DFT results

Formula  Symmetry  Case  Theory  Remark  Result  lab value
cubic AlGa3N4  #215  +2.4% isotropic strain within the (001) plane  PBEsol  -  theoretical smallest direct gap 2.036 eV  AlGa3N4 (alloy, P63mc): band gap 3.95 eV (film, 106 nm, 300 K, spectroscopic ellipsometry)
CdI2-type SnSe2  -  -  evGW0@r²SCAN  -  theoretical smallest direct gap 1.994 eV  smallest direct gap 1.62 eV (CdI2 type (C6), direct transition, optical absorption)
trigonal AlGaAs2  #156  +1% isotropic strain within the (0001) plane  HSE06  -  theoretical smallest direct gap 1.457 eV  -
orthorhombic BiSc2SbO8  #71  -  TPSS  -  theoretical smallest direct gap 0.751 eV  -
tetragonal WCaO4  #141  -  HSE06  -  theoretical smallest direct gap 5.928 eV  -
monoclinic PbThCs2SeS3  #6  -  r2SCAN  -  theoretical smallest direct gap 2.402 eV  -
InGeS3  P-31m  -  rVV10  -  theoretical smallest direct gap 1.329 eV  -
monoclinic V2CaO6  #12  -1.5% isotropic strain within the (001) plane  r²SCAN+D3(BJ)-ATM  -  theoretical smallest direct gap 3.267 eV  -
chalcopyrite AgInS2  I-42d  +1.5% shear strain between [100] and [001]  B3LYP  -  theoretical smallest direct gap 1.702 eV; energy relative to the unstrained cell 0.465 meV/atom; shear stress 0.380 GPa  unstrained AgInS2 (chalcopyrite, I-42d): band gap 1.87 eV (direct)
trigonal ZrLiNaF6  #149  -  r²SCAN+rVV10  -  theoretical smallest direct gap 7.670 eV  -
AgAlO2  P63/mmc  +1.5% biaxial strain in the (11-20) plane  PBEsol  -  theoretical smallest direct gap 2.320 eV  -
monoclinic Cd3LiTlO4  #8  -  HSE06  -  theoretical smallest direct gap 2.249 eV  -
rhombohedral AuRb3C4N4  #161  -  HSE06  doubtful: the cell isn't fully relaxed  theoretical smallest direct gap 5.701 eV; shear modulus (Hill average) 4.59 GPa; Young's modulus (Hill average) 12.39 GPa; elastic constant C11 18.44 GPa; elastic constant C12 8.90 GPa; elastic constant C13 11.82 GPa  -
orthorhombic N2O  #62  at 4 GPa  GW (G0W0@PBEsol)  -  theoretical smallest direct gap 9.913 eV  -
BeZnSeTe  Pmm2  +2.4% uniaxial strain along [001]  SCAN  -  theoretical smallest direct gap 1.851 eV  -
ZrPtPb  F-43m  on the lattice of ZrPtSn  HSE06  -  theoretical smallest direct gap 2.107 eV  -